Cs2LiCr(CN)6 (P21/c): theory against experiment

### Volume
| source | value | notes |
|---|---|---|
| r2SCAN meta-GGA | 19.15 Å³/atom | calculated |
| measured | 19.45 Å³/atom | diffraction |